DFT results

r²SCAN gives YScSi3 (space group #63) a ρ of 3.91 g/cm³, an energy relative to competing phases of 29 meV per atom, an E_coh per atom of 5.13 eV/atom and a N(E_F) of 0.34 per eV per atom.
r²SCAN predicts that Cs2PtP2 (space group #12) has an average volume per atom of 34.8 Å^3/atom.
PBEsol+DMFT at 600 K with a fixed double counting, paramagnetic gives CoTi3S6 (space group #148) (double counting: fixed, kelvin: 600) a band gap of the paramagnetic state from DMFT of 0.0 eV, a largest long-lived local moment along one axis in paramagnetic DMFT of 1.4 Bohr magnetons and a largest instantaneous local magnetic moment along one axis from DMFT of 1.77 Bohr magnetons. In the lab, Co0.3333TiS2 (alloy) shows a band gap of 0 eV (a metal, no gap).
PBE predicts that Gd3Ni2 (space group #63) has a magnetic moment of 0.00 μB/atom. Experimentally, Gd3Ni2 (C2/m) has a net moment of 4.2 μB/atom (at 5 K, by magnetisation, on a polycrystal).
HSEsol gives BaAgScTe3 (space group #63) a calculated E_g^dir of 1.27 eV, a ρ of 6.30 g/cm³ and an energy relative to competing phases of 21 meV per atom.
r²SCAN predicts that YHfO2N (space group #8) has an average volume per atom of 12.9 Å^3/atom.
r2SCAN+rVV10 predicts that TlCuZrTe3 (space group #63) has a ρ of 7.36 g/cm³, an energy relative to competing phases of -12 meV per atom and an E_coh per atom of 4.01 eV/atom.
RPBE gives Ti4O5 (space group #87) (compare: mixture) a RPBE equilibrium volume of 10.45 Å^3/atom and a RPBE formation energy of -2.497 eV/atom.
PBE gives KLuS2 (space group R-3m) an average volume per atom of 25.1 Å^3/atom. When it is measured, the volume is 24.61 Å³/atom (301 K, diffraction).
r2SCANh gives RbNbO3 (space group #99) an average volume per atom of 16.1 Å^3/atom. As measured, RbNbO3 (P-1) has a volume of 17.27 Å³/atom (diffraction).
r²SCAN gives Li6BeSiH4 (space group #139) a modulus of rigidity of 39 GPa and a Young's modulus E of 86 GPa.
r²SCAN predicts that MnPdZnAl (space group #216) has a magnetic moment of 0.98 μB/atom.
HSE06 predicts that NaLiCuSb (space group #216) has a calculated E_gap of 1.08 eV.
HSE06 predicts that Tl5Se2Cl (space group I4/mcm) has a calculated E_g^dir of 0.35 eV.
HSE06 predicts that LuHfO3F (space group #7) has a magnetic moment of 0.00 μB/atom.
r²SCAN gives ZnHfF6 (space group #148) (remark: the crystal is unstable) a reaction energy for hydrolysis to HF of 0.17 eV per H₂O.
r2SCAN+rVV10 gives Tl2TeBr6 (space group #87) a magnetic moment of 0.00 μB/atom.
PBE predicts that Co2Rh4GaGe (space group #166) has an average volume per atom of 13.4 Å^3/atom.
r²SCAN gives HfNi4Si2 (space group P42/mnm) (no spin) a calculated E_gap of 0.00 eV.
r²SCAN predicts that Lu3AlO6 (space group #36) has a ρ of 8.74 g/cm³, an energy relative to competing phases of 30 meV per atom and an E_coh per atom of 7.07 eV/atom.
PBE gives Si(TeO3)2 (space group #14) a ρ of 5.05 g/cm³, an energy relative to competing phases of 117 meV per atom and an E_coh per atom of 4.60 eV/atom.
r2SCAN+rVV10 predicts that Na3LaZnS4 (space group #160) has a ρ of 3.32 g/cm³ and an E_coh per atom of 3.93 eV/atom.
r²SCAN gives Ni2BeGaGe (space group #156) a heat of formation of -0.33 eV/atom.
r²SCAN predicts that FeIrS4 (space group #14) (remark: the magnetic order is undecided) has a largest site-resolved magnetic moment of 0.35 Bohr magnetons, a saturation magnetization of 0.06 T, a spin polarization ratio at the Fermi energy (absolute value) of 55 % and an energy gain of the FM state over the most stable alternative spin configuration of 3 meV per magnetic atom.
PBE gives K2PdAs2 (space group #63) a calculated E_gap of 0.64 eV.
r2SCAN+rVV10 predicts that KBaMgF5 (space group #129) has a ρ of 4.22 g/cm³, an energy relative to competing phases of 24 meV per atom and an E_coh per atom of 5.00 eV/atom.
r²SCAN gives AgSO4 (space group #15) a first-step weight loss due to O2 release of 3.9 %.
PBE predicts that MgIn2Te4 (space group #82) has a heat of formation of -0.49 eV/atom.
HSE06 gives AlPS4 (space group #16) a calculated E_g^dir of 3.98 eV.
PBE gives CaTiF5 (space group C2/c) a calculated E_g^dir of 0.37 eV.
PBE gives BaInBi2 (space group Imm2) an average volume per atom of 36.2 Å^3/atom.
HSEsol gives Cs2PbCl4 (space group #139) a heat of formation of -1.76 eV/atom.